| Compound | Space group | System | measured | Functional | Remark | Result |
|---|---|---|---|---|---|---|
| KVOTe | Pmm2 | - | - | DFT (r2SCAN) | - | average DOS within approximately ±0.2 eV of the Fermi level 0.267 states/eV per atom; Fermi velocity averaged over the Fermi surface 4.427 10⁵ m/s; electron spin polarization in an energy window around E$_F$ 68.42 %; largest atomic spin magnetic moment 2.201 μB |
| SnSe | - | sheet, +0.75% biaxial strain in its plane | - | MACE-MPA-0 (machine-learned potential) | - | strain-induced change in total energy 0.824 meV per atom; mean in-plane stress (σ$_{xx}$ + σ$_{yy}$)/2 (negative in compression) 0.364 N/m |
| trigonal Te | P3121 | +4.5% shear strain between [1-100] and [0001] | unstrained Te (crystalline tellurium, P3121): highest zone-centre phonon 142 cm⁻¹ (Raman scattering) | optB88-vdW | without LO-TO splitting | highest-frequency Γ mode without LO–TO splitting 128 1/cm |
| YMn2O4 | C2/c, No. 15 | +2% biaxial strain in the (001) plane | - | SevenNet-0 (machine-learned potential) | not the ground state | strain-induced change in total energy 5.629 meV per atom; half-trace of the in-plane stress tensor (compression negative) 3.292 GPa |
| Ag$_2$CuIn | Pmm2 | - | - | SevenNet-l3i5 (machine-learned potential) | - | softest optical mode frequency at q = 0 (negative if unstable) 59.30 1/cm |
| InAlP2 | P-4m2 | - | Al0.5In0.5P (alloy, F-43m): smallest direct gap 2.69 eV (film, 5 K) | GW (G₀W₀@PBE) | - | calculated min. direct gap 2.456 eV |
| ordered W$_{0.6}$Mo$_{0.4}$Si$_2$ | C2/m | uniaxially strained by -1% along [001] | - | DFT-PBEsol | - | d$_{max}$ from Si to its first coordination shell 2.626 Å; average lateral strain 0.189 % |
| pyrite TiO$_2$ | - | - | TiO2 (phase not stated): Young's modulus 283 GPa (298 K, isotropic average from single-crystal elastic constants); TiO2 (rutile, P42/mnm): shear modulus 112.4 GPa (298 K, isotropic average) | DFT-PBEsol | - | arithmetic mean of the Voigt and Reuss shear moduli 107.0 GPa; polycrystalline Young's modulus (Hill) 282.3 GPa; c$_{11}$ 430.4 GPa; c$_{12}$ 175.7 GPa; c$_{44}$ 95.21 GPa |
| MgSiO$_3$ | Cm | biaxial ε$_∥$ = +1.5%, (100) plane | unstrained MgSiO3 (enstatite, Pbca): band gap 8.8 eV (300 K, normal-incidence specular reflectance) | HSE06@PBE | - | calculated min. direct gap 3.740 eV |
| t-ZrO$_2$ | - | biaxial ε$_∥$ = +2%, (001) plane | ZrO2 (tetragonal, P42/nmc): smallest direct gap 5.87 eV (film, nanostructure, 5 nm layers in Al2O3 nanolaminate, Al2O3 absorption subtracted, optical transmission and reflection) | GW (G₀W₀@PBE) | - | calculated min. direct gap 5.160 eV |
| Sn$_2$TiN$_2$O | I4/mmm | - | - | vdW-DF2 | doubtful: it includes the strain energy of another functional's geometry | enthalpy of formation -0.64 eV per atom |
| NaInS$_2$ | R$\bar{3}$m | biaxial ε$_∥$ = +2%, (0001) plane | unstrained NaInS2 (R-3m): volume 20.76 Å³/atom (diffraction) | PET-MAD-S 1.6 (machine-learned potential) | - | atomic volume 21.6 Å³ per atom |
| SnGe$_2$C$_3$ | Imm2 | - | - | DFT-PBEsol | - | static dielectric constant κ 12.1 |
| WMo$_2$S$_6$ | Cm | uniaxially strained by -0.75% along [010] | - | optB88-vdW | - | strain-induced change in total energy 0.679 meV per atom; axial stress under uniaxial loading (tensile positive) -1.584 GPa |
| BaCdOSe | Pm | - | - | DFT-PBE | - | atomic volume 24.9 Å³ per atom |
| PdNi3Si4 | Pm | - | - | DFT-PBEsol | - | unit-cell edge length a 5.244 Å; b 3.355 Å; lattice constant c 5.692 Å; density ρ 6.547 g/cm³; average nearest-neighbor distance ⟨d$_{NN}$⟩ 2.297 Å; angle between the a and c axes of the conventional cell 90.27 deg |
| ordered Ge$_{0.5}$Si$_{0.5}$O$_2$ | Cmmm | uniaxially strained by +1.5% along [100] | - | MACE-MPA-0 (machine-learned potential) | - | strain-induced change in total energy 2.689 meV per atom; axial stress under uniaxial loading (tensile positive) 6.391 GPa |
| CuCd$_4$As$_3$ | P$\bar{6}$m2 | under 3 GPa pressure | - | PBE+D3(BJ) | - | average DOS within approximately ±0.2 eV of the Fermi level 0.316 states/eV per atom |
| AlBN$_2$ | P3m1 | under 5 GPa pressure | - | DFT-PBE | - | softest optical mode frequency at q = 0 (negative if unstable) 158.6 1/cm; one-third of the trace of the high-frequency dielectric tensor 4.798 |
| C14 Laves phase TiFe$_2$ | - | +3.6% axial strain along [0001] at fixed cross-section | - | DFT-PBEsol | doubtful | net magnetization 0.87 μB/atom |
| HfTiN | Cmmm | biaxial ε$_∥$ = +3%, (001) plane | - | PET-MAD-S 1.6 (machine-learned potential) | - | atomic volume 14.4 Å³ per atom |
| K2CaC2O6 | R-3m | -0.5% biaxial strain in the (0001) plane | - | SCAN | - | strain-induced change in total energy 0.355 meV per atom; half-trace of the in-plane stress tensor (compression negative) -0.711 GPa |
| TaNbCN | P3m1 | uniaxially strained by +2.4% along [0001] | - | DFT (r2SCAN) | - | unit-cell edge length a 2.989 Å; lattice constant c 5.869 Å; density ρ 10.97 g/cm³; average nearest-neighbor distance ⟨d$_{NN}$⟩ 2.255 Å; minimum distance from N to its nearest neighbors 2.268 Å; d$_{max}$ from N to its first coordination shell 2.287 Å |
| ordered Hf$_{0.5}$Zr$_{0.5}$SnS$_4$ | C2/m | +1% axial strain along [010] at fixed cross-section | - | DFT (r2SCAN) | - | electron effective mass m* 0.24 m_0 |
| MgY$_2$Ge$_2$ | P4/mbm | - | - | WC | - | average DOS within approximately ±0.2 eV of the Fermi level 0.289 states/eV per atom |
| Sr$_2$TiNbO$_6$ | I4/m | uniaxially strained by -2% along [100] | - | MACE-MPA-0 (machine-learned potential) | - | strain-induced change in total energy 3.338 meV per atom; axial stress under uniaxial loading (tensile positive) -4.186 GPa |
| ScNi$_5$ | P6/mmm | - | - | DFT-PBE | - | net magnetization 0.25 μB/atom |
| GeSi$_2$O$_6$ | C2 | biaxial ε$_∥$ = -1.2%, (001) plane | - | SevenNet-l3i5 (machine-learned potential) | - | atomic volume 13.4 Å³ per atom |
| marcasite-type OsP$_2$ | Pnnm | - | - | GW (G₀W₀@PBE) | - | calculated min. direct gap 1.126 eV |
| In$_2$AlAsSb$_2$ | P3m1 | biaxial ε$_∥$ = -1.6%, (0001) plane | - | r2SCAN+SOC | doubtful | average DOS within approximately ±0.2 eV of the Fermi level 0.021 states/eV per atom |
| SmCuGa3 | I-4m2 | - | SmCuGa3 (I4mm): volume 18.13 Å³/atom (293 K, diffraction) | DFT (r2SCAN) | - | atomic volume 18.6 Å³ per atom |
| Pb4SeS3 | Pm-3m | +2.4% biaxial strain in the (001) plane, other dimensions held | - | PET-OMat-S (machine-learned potential) | without LO-TO splitting | highest-frequency Γ mode without LO–TO splitting 103 1/cm |